Calculated properties

Formula	Symmetry	Method	Remark	Result	expt.
L12 Ni₃Pd	-	LDA	without LO-TO splitting	highest Γ-point phonon frequency 286 1/cm	-
tetragonal Na₂TlSbSe₄	I4̄2m, No. 121	LDA	-	mean atomic volume 27.8 Å³ per atom	-
CS14	R-3m	r2SCAN+D4	-	mean atomic volume 25.7 Å³ per atom	volume 25.30 Å³/atom (diffraction)
LiMg2AlO4	I-42m	TASK	-	CBM effective mass 0.46 m_0	-